| compound | symmetry | system | lab value | method | remark | computed maximum bandgap in the neighbourhood of the Fermi energy [eV] |
|---|---|---|---|---|---|---|
| orthorhombic AgCNS | #58 | Ti$_{\mathrm{Ag}}$ center, 1 in 8 | AgCNS (C2/c): band gap 3.4 eV (powder, nanostructure, diffuse reflectance) | hybrid DFT (HSE06) | doubtful | 1.546 |